{"compound": "monoclinic C4H9N5", "space_group": "C2/c, monoclinic", "system": "biaxially strained by -1.5% in the (001) plane, cell otherwise fixed", "method": "r2SCAN+D3(BJ)", "remark": "doubtful", "direction-averaged hole mass mh (harmonic mean) [m_0]": 3.712}
{"compound": "tetragonal LaRe2B2", "space_group": "I4/mmm, tetragonal", "method": "SCAN", "remark": "doubtful: it includes the strain energy of another functional's geometry", "heat of formation [eV atom⁻¹]": -0.21}
{"compound": "kesterite Cu2ZnGeS4", "method": "optB88-vdW", "Debye temperature derived from elastic moduli [K]": 338.1, "lab value": "Cu2ZnGeS4 (I-42m): Debye temperature = 340 K (polycrystal, from elastic constants, from ultrasonic pulse-echo speeds of sound)"}
{"compound": "SrCu2SnSb2", "space_group": "P-3m1", "method": "LDA", "remark": "without LO-TO splitting", "top zone-centre optical mode [cm^-1]": 200}
{"compound": "PbGe3", "space_group": "R3m", "method": "PET-OMAD-S (machine-learned potential)", "compression modulus [GPa]": 49}
{"compound": "trigonal BaSrTe2O8", "space_group": "P-3m1, trigonal", "method": "r2SCAN", "remark": "doubtful", "direction-averaged hole mass mh (harmonic mean) [m_0]": 6.998}
{"compound": "tetragonal YSc4Mn5", "space_group": "P4/mmm, tetragonal", "method": "PBEsol", "cell volume per atom [Å^3/atom]": 17.0}
{"compound": "Rb2NiH4", "space_group": "I4/mmm", "method": "r2SCAN", "unit cell dimension a [Å]": 5.929, "unit-cell parameter c [Å]": 7.892, "crystal density [g/cm3]": 2.797, "mean nearest-neighbor separation [Å]": 1.929}
{"compound": "zincblende HgS", "system": "-1.2% uniaxial deformation along [111]", "method": "HSE06", "computed bandgap energy [eV]": 0.40, "lab value": "HgS (F-43m): optical gap = 0.54 eV (film, absorption edge from transmission and reflection)"}
{"compound": "monoclinic Ti3VB4", "space_group": "Cm, monoclinic", "system": "+1.5% uniaxial deformation along [100]", "method": "r2SCAN", "N(E) within ~0.2 eV of EF [states/eV per atom]": 0.447, "total energy per atom referenced to zero strain [meV/atom]": 2.718, "stress along the uniaxial loading direction (positive for tension) [GPa]": 5.943}
{"compound": "monoclinic Ag2Au6BiSb", "space_group": "C2, monoclinic", "method": "r2SCAN", "cell volume per atom [Å^3/atom]": 19.5}
{"compound": "B20 RhSn", "method": "r2SCAN", "unit cell dimension a [Å]": 5.160, "crystal density [g/cm3]": 10.71, "mean nearest-neighbor separation [Å]": 2.699, "min. NN distance for Rh [Å]": 2.699, "lab value": "a = 5.134 Å (cubic chiral B20 (FeSi type))"}